DFT results

DFT (r2SCAN) run on In2Li2GeS6 (Cc, no. 9) finished: cohesive energy = 3.62 eV per atom
DD-RSH-CAM with spin-orbit coupling run on LaCuOSe (P4/nmm), on the r2SCAN structure finished: calculated electronic band gap = 3.19 eV; vs lab value: band gap = 2.8 eV (powder, diffuse reflectance absorption edge)
HSE06+D3 run on ZnO (zinc(II) oxide) finished: lattice parameter along the a axis = 3.226 Å, cell length c = 5.180 Å; vs lab value: a = 3.249, c = 5.206 Å
r2SCAN+D4 run on TlBiTe2 (thallium bismuth telluride) (R-3m, no. 166) finished: formation energy from the elements = -0.35 eV per atom